Calculated properties

Calculations on Rb2Be3S4 (space group Ibam) with DFT-HSE06 yield a calculated direct band gap of 4.38 eV and a calculated E$_g$ (with SOC) of 4.34 eV.
Calculations on GaCaSrGeN (space group P2$_1$/m, monoclinic) with GW (G0W0@HSE06) yield a calculated direct band gap of 1.64 eV, a quasiparticle renormalization factor Z at the VBM of 0.77, a quasiparticle renormalization factor Z at the CBM of 0.78, a calculated E$_g$ (with SOC) of 0.82 eV and a calculated min. direct gap (incl. SOC) of 1.64 eV.
Calculations on ZnMg$_2$N$_2$ (space group C2/m, monoclinic) with DFT-HSE06 yield a calculated direct band gap of 1.71 eV and a calculated E$_g$ (with SOC) of 1.71 eV.
With DFT-HSE06, we obtain for C13H9BrO (space group P-1) a calculated direct band gap of 4.01 eV and a calculated E$_g$ (with SOC) of 3.98 eV.
Calculations on URaBr$_6$ (space group Cc, monoclinic) with r2SCAN+rVV10 yield a calculated direct band gap of 1.05 eV and a calculated E$_g$ (with SOC) of 0.93 eV.
With DFT-HSE06, we obtain for SnAg$_2$SiS$_4$ (space group Pmn2$_1$, orthorhombic) a calculated direct band gap of 2.71 eV, a calculated E$_g$ (with SOC) of 2.39 eV and a calculated min. direct gap (incl. SOC) of 2.69 eV.
Calculations on GaHgLiF$_6$ (space group P$\bar{3}$1c, trigonal) with DFT-r2SCAN yield a calculated direct band gap of 3.34 eV and a calculated E$_g$ (with SOC) of 3.22 eV.
When BN (hexagonal (layered), P63/mmc) is measured, the smallest direct gap is 6.42 eV (film, 300 K, photocurrent excitation spectroscopy). When BN (hexagonal, P63/mmc) is measured, the band gap is 5.8 eV (298 K). Calculations on w-BN (space group P63mc) with DFT-HSE06 yield a calculated direct band gap of 9.95 eV and a calculated E$_g$ (with SOC) of 6.53 eV.
Calculations on Mo$_3$CuNa$_4$O$_{12}$ (space group P$\bar{1}$, triclinic) with r2SCAN+U yield a calculated direct band gap of 2.52 eV.
With DFT-HSE06, we obtain for ThAl$_2$Ba$_3$O$_8$ (space group P$\bar{3}$m1, trigonal) a calculated direct band gap of 5.33 eV, a calculated E$_g$ (with SOC) of 5.29 eV and a calculated min. direct gap (incl. SOC) of 5.29 eV.
With DFT-HSE06, we obtain for Sc$_3$SbO$_7$ (space group Cmcm, orthorhombic) a calculated direct band gap of 5.25 eV, a calculated E$_g$ (with SOC) of 5.15 eV and a calculated min. direct gap (incl. SOC) of 5.25 eV.
Calculations on SrGaOsO5 (space group C2/c) with DFT-HSE06 yield a calculated direct band gap of 2.59 eV.
With DFT-HSE06, we obtain for Ra2La4CuPtO10 (space group Cmmm) a calculated direct band gap of 3.29 eV and a calculated E$_g$ (with SOC) of 3.16 eV.
With r2SCAN+U, we obtain for NiCuF$_5$ (space group Immm, orthorhombic) a calculated direct band gap of 1.48 eV.
With GW (G0W0@r2SCAN), we obtain for inverse spinel Mg2SnO4 (space group Imma) a calculated direct band gap of 5.49 eV, a quasiparticle renormalization factor Z at the VBM of 0.79, a quasiparticle renormalization factor Z at the CBM of 0.85, a calculated E$_g$ (with SOC) of 5.49 eV and a calculated min. direct gap (incl. SOC) of 5.49 eV.
With DFT-HSE06, we obtain for RaGeN2 (space group Cmce) a calculated direct band gap of 3.11 eV, a calculated E$_g$ (with SOC) of 3.07 eV and a calculated min. direct gap (incl. SOC) of 3.12 eV.
As measured, Y6MgSi2S14 (hexagonal, P63) has a band gap of 2.26 eV. With DFT-HSE06, we obtain for Y6MgSi2S14 (space group P3) a calculated direct band gap of 3.18 eV and a calculated E$_g$ (with SOC) of 3.06 eV.
In experiments on Mg2SiO4 (forsterite, Pnma), the optical gap is 7.5 eV (single crystal, onset of absorption, possibly excitonic, band gap may be higher, optical transmission) and the band gap is 7.8 eV. With DFT-HSE06, we obtain for Mg$_2$SiO$_4$ (dimagnesium silicate) (space group I$\bar{4}$2d, tetragonal) a calculated direct band gap of 6.44 eV and a calculated E$_g$ (with SOC) of 6.39 eV.
Calculations on Ga$_4$CaSrO$_8$ (space group Imm2, orthorhombic) with DFT-HSE06 yield a calculated direct band gap of 4.76 eV and a calculated E$_g$ (with SOC) of 4.76 eV.
Calculations on Ga$_2$NiCl$_8$ (space group C2/c, monoclinic) with DFT-HSE06 yield a calculated direct band gap of 4.44 eV.
With DFT-HSE06, we obtain for LaCN$_2$F (space group Cmcm, orthorhombic) a calculated direct band gap of 3.95 eV and a calculated E$_g$ (with SOC) of 3.96 eV.
Calculations on Y2W2O7(TeO3)2 (space group P-1) with DFT-r2SCAN yield a calculated direct band gap of 3.60 eV and a calculated E$_g$ (with SOC) of 3.51 eV.
With DFT-HSE06, we obtain for Pb$_2$GeF$_8$ (space group C2/m, monoclinic) a calculated direct band gap of 6.25 eV, a calculated E$_g$ (with SOC) of 5.70 eV and a calculated min. direct gap (incl. SOC) of 5.84 eV.
With DFT-HSE06, we obtain for MnCeKTe$_3$ (space group Cmcm, orthorhombic) a calculated direct band gap of 2.45 eV.
With DFT-HSE06, we obtain for C16H16ClNO2S2 (space group Pc) a calculated direct band gap of 3.00 eV and a calculated E$_g$ (with SOC) of 2.93 eV.
Calculations on YbGeBr4 (space group P2/m) with DFT-HSE06 yield a calculated direct band gap of 1.98 eV, a calculated E$_g$ (with SOC) of 1.38 eV and a calculated min. direct gap (incl. SOC) of 1.38 eV.
With r2SCAN+rVV10, we obtain for Mn$_2$Na$_3$Se$_4$ (space group C2/c, monoclinic) a calculated direct band gap of 0.42 eV.
With DFT-HSE06, we obtain for TiP$_2$S$_8$ (space group P$\bar{4}$n2, tetragonal) a calculated direct band gap of 2.00 eV and a calculated E$_g$ (with SOC) of 2.00 eV.
Calculations on Cs2H2Te (space group C2/c) with r2SCAN+rVV10 yield a calculated direct band gap of 3.28 eV and a calculated E$_g$ (with SOC) of 2.92 eV.
Calculations on PrCsSiO$_4$ (space group P2$_1$/m, monoclinic) with DFT-HSE06 (remark: 4f levels left out) yield a calculated direct band gap of 6.25 eV.
With DFT-HSE06, we obtain for Rh$_2$TaLaSb$_2$ (space group Pmn2$_1$, orthorhombic) a calculated direct band gap of 1.13 eV, a calculated E$_g$ (with SOC) of 0.91 eV and a calculated min. direct gap (incl. SOC) of 1.10 eV.
With r2SCAN+rVV10, we obtain for Rb2BeI4 (space group P21/m) a calculated direct band gap of 4.44 eV and a calculated E$_g$ (with SOC) of 4.20 eV.